Computed values

Formula & Symmetry & System & Method & Remark & Result & experiment \\
\hline
Y₄RuIr & C2/c & neutral vacancy on the ruthenium sublattice, 24-atom cell & BEEF-vdW & - & density of states within about 0.4 eV of the Fermi energy 0.949 states/eV per atom & - \\
MgZn₅S₃Se₃ & Cm & neutral vacancy on the selenium sublattice (site 1 of 3), 36-atom cell & r²SCAN & - & calculated maximum bandgap in the neighbourhood of the Fermi energy 2.348 eV; calculated highest occupied to lowest unoccupied eigenvalue gap 2.348 eV & - \\
InGaMgO4 & R3m & neutral H interstitial, 28-atom cell, from the pure elements & GGA-PBEsol & - & E_f 1.3 eV & - \\
IrO2 & P42/mnm & Ti substituting for Ir, 1 in 8 & HSE & - & energy of substitution -6.9 eV & - \\
CaPdGa2Si & C2 & - & GGA-PBEsol & - & density of states within about 0.4 eV of the Fermi energy 0.311 states/eV per atom; Hill shear modulus 37.49 GPa; VRH Young's modulus 98.66 GPa; Voigt-Reuss-Hill Poisson ratio ν_VRH 0.316; isotropic aggregate VP 4.883 km s⁻¹; polycrystalline shear wave velocity 2.532 km s⁻¹ & - \\
SrCo₂Ga₂ & I4/mmm & (100) surface, 4.1 Å film & LDA & - & total magnetic moment per atom 0.4 μ_B/atom & - \\
SrFeGa₄ & Pmma & germanium substitutional on gallium (4-fold site), 1 in 16 & r²SCAN & doubtful: a label or description may not fit the structure that was computed & total spin moment ms of the cell 6.069 Bohr magnetons & - \\
HfWRuC & P6̄m2 & neutral vacancy on the tungsten sublattice, 32-atom cell & MGGAC & - & density of states within about 0.4 eV of the Fermi energy 0.561 states/eV per atom & - \\
Pb4SnS2Se3 & R3m & Cl substituting for Se (site 3 of 3), 1 in 12 & r²SCAN & - & calculated maximum bandgap in the neighbourhood of the Fermi energy 0.476 eV; calculated highest occupied to lowest unoccupied eigenvalue gap 0.000 eV & - \\
TaWN2 & Cmc21 & - & r2SCAN+SOC & - & calculated bandgap 0.0 eV & - \\
CaPtAl₄ & P2₁/m & lead substitutional on aluminum (4-fold site), 1 in 16 & BLYP & - & density of states within about 0.4 eV of the Fermi energy 0.318 states/eV per atom & - \\
Ca₅VO₆ & C2/m & sulfur substitutional on oxygen (site 1 of 2), 1 in 24 & BEEF-vdW & not the ground state & total spin moment ms of the cell 12 Bohr magnetons; highest spin moment of any atom 2.548 Bohr magnetons & - \\
In₆PAs₂Sb₃ & P1 & lead substitutional on indium (site 5 of 6), 1 in 12 & HSE & - & calculated highest occupied to lowest unoccupied eigenvalue gap 0.000 eV & - \\
NpB2C & R-3m & - & HSE & - & density of states within about 0.4 eV of the Fermi energy 0.210 states/eV per atom; near-EF spin polarization 33.10 %; highest spin moment of any atom 3.111 Bohr magnetons & ordered moment 1.05 μB (for Np, 4 K, 237Np Mössbauer spectroscopy) \\
ordered RuAs₁.₅P₀.₅ & Pm & rhenium substitutional on ruthenium (next to 5 As and 1 P), 1 in 8 & rVV10 & - & total spin moment ms of the cell 0.901 Bohr magnetons; highest spin moment of any atom 0.487 Bohr magnetons & - \\
CrPd₂Au₆ & C2/m & - & HSE & not the ground state & density of states within about 0.2 eV of the Fermi energy 0.256 states/eV per atom; near-EF spin polarization 8.65 %; highest spin moment of any atom 4.034 Bohr magnetons & - \\
Ba₂NiF₆ & P3̄m1 & - & mBJ & - & highest spin moment of any atom 1.844 Bohr magnetons & Ba2NiF6 (tetragonal, I4/mmm): ordered moment 1.9 μB (for Ni, 4.2 K) \\
Ba3SnN & P63/mmc & (11-20) surface, 15.1 Å film & HSE & - & calculated bandgap 0.0 eV & - \\
Mo4S5Se2Te & Pm & sheet, 1 layer & rVV10 & - & cleaving energy 0.4 J m-2 & - \\
HfSnS₂Te₂ & P2/m & two-dimensional crystal, 2 layers & LDA & doubtful & electron work function 5.7 eV & - \\
RhPd₂Cu₅ & I4/mmm & (100) surface, 7.6 Å film & r²SCAN & - & calculated bandgap 0.0 eV & - \\
Pt₃Al & Pm3̄m & sodium substitutional on aluminum, 1 in 8 & LDA & - & density of states within about 0.4 eV of the Fermi energy 0.644 states/eV per atom & - \\
RbCdIrCl₆ & P312 & (112̄0) surface, 13.0 Å film & TASK & - & ionization potential (IP) 6.5 eV & - \\
TiW3 & Fm-3m & (110) surface, 8.9 Å film & PET-OMAD-S (machine-learned potential) & - & surface energy 3.0 J m-2 & - \\
BaAg₂Al & R3̄m & (112̄0) surface, 11.4 Å film & GGA-PBEsol & - & density of states within about 0.2 eV of the Fermi energy 0.776 states/eV per atom & - \\
CaAs2 & Pnma & - & mBEEF & doubtful: it includes the strain energy of another functional's geometry & ΔEf -0.8 eV atom⁻¹ & - \\
ordered Ga₀.₃₇₅Al₀.₆₂₅P₀.₂₅As₀.₇₅ & R3m & neutral interstitial hydrogen, 48-atom cell, from the pure elements & HSE & doubtful: it includes the strain energy of another functional's geometry & E_f 2.0 eV & - \\
ordered In₀.₇₅Ga₀.₂₅Te₀.₂₅Se₀.₇₅ & Pm & - & r2SCAN+rVV10 & - & conduction-band effective mass 0.12 m_0 & - \\
In2Sn7 & P-31m & (10-10) surface, 9.8 Å film & HSE & doubtful: it includes the strain energy of another functional's geometry & surface energy 0.4 J m-2 & - \\
ScCo₂Al & Pm3̄m & - & MACE-MPA-0 (machine-learned potential) & - & Voigt-Reuss-Hill Poisson ratio ν_VRH 0.290; isotropic aggregate VP 6.583 km s⁻¹; polycrystalline shear wave velocity 3.578 km s⁻¹; Debye temperature derived from elastic moduli 500.1 K & - \\
Hg₃S₂Se & Cc & (010) surface, 6.3 Å film & HISS & - & calculated bandgap 1.9 eV & - \\
PtSSe & C2/m & two-dimensional crystal, 2 layers & HSE12 & - & electron affinity 4.4 eV & - \\